DFT results

formula  space group  case  method  remark  result  measured
aluminate sodalite WAl6Sr4O16  I-43m  -  HSE06 with spin-orbit coupling where it matters, at 300 K  -  density-of-states mass of the electrons in HSE06 0.56 mₑ  -
monoclinic Ti7HfZn16O32  C2/m  -  r2SCANh  -  theoretical band gap 2.90 eV  -
orthorhombic Co2TaB4(110) slab  Immm  treated as non-magnetic  r²SCAN  -  surface energy 2.64 J/m2  -
triclinic Zn7IrO16  P1  -  r²SCAN  -  density 6.36 g/cm³; cohesive energy 3.43 eV/atom  -
CrB-type vanadium monoboride(010) slab  Cmcm  -  RPA, on RPBE's structures  -  adsorption energy of CO in the RPA -2.85 eV  -
tetragonal Ni3Zn4Mg24GeO32  I4/mmm  -  r2SCAN+U  the magnetic order is undecided  magnetic moment 0.03 μB/atom  -
rhombohedral Ga2CaI6  R3  -  r2SCAN+rVV10  -  formation energy -0.97 eV/atom  -
orthorhombic NiNdSi2  Cmcm  -  r²SCAN  -  density 6.26 g/cm³; energy above competing phases -32 meV/atom; states at Fermi level 0.40 per eV per atom  -
hexagonal yttrium indium oxide  P63cm  -  G₀W₀@r2SCAN (with r2SCAN's spin-orbit coupling added)  -  theoretical least direct gap by G0W0 with spin-orbit coupling 4.32 eV; theoretical excess of the least direct gap over the band gap by G0W0 with spin-orbit coupling 0.31 eV  -
cubic HgMg3Te4(210) slab  P-43m  -  r2SCAN+rVV10  -  surface energy 0.45 J/m2  -
monoclinic Sn4Ca7SrSe16  C2/m  -  HSEsol  -  theoretical band gap 1.17 eV  -
tetragonal In2AgSc  P4/mmm  neutral vacancy on the indium sublattice  PBEsol  -  change of the net moment by a vacancy 0.00 μB  -
rhombohedral Ga2Ta5C3  R-3m  -  r²SCAN  -  volume 13.5 Å³/atom  -
cubic titanium monoantimonide  P213  -  r²SCAN  -  formation energy -0.53 eV/atom  TiSb (P63/mmc): formation enthalpy -127 kJ/mol, or -0.656 eV per atom (give or take 0.025, at 298 K, by direct synthesis calorimetry)
rhombohedral TmNaTe2  R-3m  -  r2SCAN+rVV10  -  formation energy -1.54 eV/atom  -
Sc5Pb3  P63/mcm  -  r²SCAN  -  density 7.24 g/cm³; energy above competing phases -71 meV/atom; cohesive energy 4.17 eV/atom; states at Fermi level 0.57 per eV per atom  -
Rb24La7TiSb16O48  C2/m  -  r²SCAN  -  density 4.75 g/cm³; energy above competing phases 24 meV/atom; cohesive energy 4.47 eV/atom  -
cubic GaNi27Si26  Pm-3m  -  r²SCAN  -  formation energy -0.25 eV/atom  -
monoclinic LaAs5(100) slab  P21/m  -  r²SCAN  -  adsorption energy of whole CH4 in r2SCAN -0.20 eV  -
hexagonal NiSc2Si3  P6/mmm  -  r²SCAN  -  volume 16.2 Å³/atom  -
monoclinic Ti4CO5  C2/m  neutral vacancy on the oxygen sublattice  r2SCAN with the RPA's correction  -  energy of a vacancy of O with the RPA's correction 5.35 eV  -
triclinic Hf7CaO15  P1  -  r²SCAN  -  bulk modulus 185 GPa  -
cubic ZrCu4Te4  P-43m  -  the study of doping limits (r2SCAN+rVV10, against HSE06's band edges)  -  p-type doping limit above the valence-band top 0.16 eV; n-type doping limit below the conduction-band bottom 1.516 eV  -
monoclinic In8Ag8Te7Se8I  C2  -  HSEsol  -  density 5.88 g/cm³; energy above competing phases 51 meV/atom  -